When Li2ZnIn4Se4S2 in P-3m1, No. 164 is calculated with an independent-particle absorption spectrum (r2SCAN, shifted to HSE06's gap), the theoretical optical absorption edge minus bandgap is 0.04 eV, the birefringence Δn at 589 nm is 0.141 and the index of refraction at 589 nm is 2.81. When LaTcO5 in P4/nmm is calculated with an independent-particle absorption spectrum (r2SCAN, shifted to HSE06's gap), the theoretical optical absorption edge minus bandgap is 0.12 eV, the birefringence Δn at 589 nm is 0.168 and the index of refraction at 589 nm is 2.20. When Y2Zr3N6 in C2/m, No. 12 is calculated with an independent-particle absorption spectrum (r2SCAN, shifted to HSE06's gap), the theoretical optical absorption edge minus bandgap is 0.62 eV, the birefringence Δn at 589 nm is 0.313 and the index of refraction at 589 nm is 3.39. We ran an independent-particle absorption spectrum (r2SCAN+rVV10, shifted to HSE06's gap) on zirconium triiodide in Pmmn, No. 59 and found that its theoretical optical absorption edge minus bandgap is 0.29 eV, its birefringence Δn at 589 nm is 1.138 and its index of refraction at 589 nm is 1.62. When ruthenium(III) iodide in Pmmn, No. 59 is calculated with an independent-particle absorption spectrum (r2SCAN+rVV10, shifted to HSE06's gap), the theoretical optical absorption edge minus bandgap is 0.05 eV, the birefringence Δn at 589 nm is 1.289 and the index of refraction at 589 nm is 3.65. We ran an independent-particle absorption spectrum (r2SCAN, shifted to HSE06's gap) on YZr2Pt2AuSb4 in I-42d, No. 122 and found that its theoretical optical absorption edge minus bandgap is 0.37 eV, its birefringence Δn at 589 nm is 1.097 and its index of refraction at 589 nm is 5.05. When CuHgTeI in Pmma, No. 51 is calculated with an independent-particle absorption spectrum (r2SCAN, shifted to HSE06's gap), the theoretical optical absorption edge minus bandgap is 0.15 eV, the birefringence Δn at 589 nm is 0.720 and the index of refraction at 589 nm is 3.23. We ran an independent-particle absorption spectrum (r2SCAN, shifted to HSE06's gap) on Bi8TiF6 in P21/m (gap: HSE06, wavelength: 193, thickness: 500) and found that its theoretical optical absorption edge minus bandgap is 0.38 eV, its index of refraction at 193 nm is 0.94 and its birefringence Δn at 193 nm is 0.262. When PbBi2MgTi2O9 in P3c1, No. 158 (gap: HSE06, wavelength: 450, thickness: 500) is calculated with an independent-particle absorption spectrum (r2SCAN, shifted to HSE06's gap), the theoretical optical absorption edge minus bandgap is 0.01 eV, the index of refraction at 450 nm is 2.56 and the birefringence Δn at 450 nm is 0.149. We ran an independent-particle absorption spectrum (r2SCAN, shifted to HSE06's gap) on tungsten disulphide in P-62c, No. 190 and found that its theoretical optical absorption edge minus bandgap is 0.91 eV, its birefringence Δn at 589 nm is 0.984 and its index of refraction at 589 nm is 3.68. As measured, WS2 (P63/mmc) has a size of the birefringence of 1.31 (roughly, optically negative, for light of 1,550 nm, by spectroscopic ellipsometry, on exfoliated multilayer flakes) and a refractive index of 3.75 (at 1550 nm, in the basal plane, spectroscopic ellipsometry). We ran an independent-particle absorption spectrum (r2SCAN+U, shifted to HSE06's gap) on VWO4 in P-1, No. 2 (gap: HSE06, wavelength: 633, thickness: 200) and found that its theoretical optical absorption edge minus bandgap is 0.14 eV, its index of refraction at 633 nm is 2.48 and its birefringence Δn at 633 nm is 0.482. We ran an independent-particle absorption spectrum (r2SCAN, shifted to HSE06's gap) on β-gallium(II) selenide in P6_3/mmc, No. 194 and found that its theoretical optical absorption edge minus bandgap is 0.30 eV, its birefringence Δn at 589 nm is 0.061 and its index of refraction at 589 nm is 2.93. As measured, GaSe (P-6m2) has a size of the birefringence of 0.34. As measured, GaSe (phase not stated) has a refractive index of 3 (at 514 nm, coarsely rounded value). When HfTiMoO7 in Cmcm, No. 63 (gap: HSE06, wavelength: 589, thickness: 500) is calculated with an independent-particle absorption spectrum (r2SCAN, shifted to HSE06's gap), the theoretical optical absorption edge minus bandgap is 0.74 eV, the index of refraction at 589 nm is 2.64 and the birefringence Δn at 589 nm is 0.737. We ran an independent-particle absorption spectrum (r2SCAN, shifted to HSE06's gap) on Cu12Ti5O16 in I23 and found that its theoretical optical absorption edge minus bandgap is 0.22 eV, its birefringence Δn at 589 nm is 0.000 and its index of refraction at 589 nm is 1.95. We ran an independent-particle absorption spectrum (r2SCAN, shifted to G0W0's gap) on aluminum antimonate in Cmm2, No. 35 (gap: G0W0, wavelength: 589, thickness: 500) and found that its theoretical optical absorption edge minus bandgap is 1.96 eV, its index of refraction at 589 nm is 1.86 and its birefringence Δn at 589 nm is 0.081. When CsZr2Ti3NbO13 in P-1, No. 2 (gap: HSE06, wavelength: 589, thickness: 500) is calculated with an independent-particle absorption spectrum (r2SCAN, shifted to HSE06's gap), the theoretical optical absorption edge minus bandgap is 0.14 eV, the index of refraction at 589 nm is 1.90 and the birefringence Δn at 589 nm is 0.192.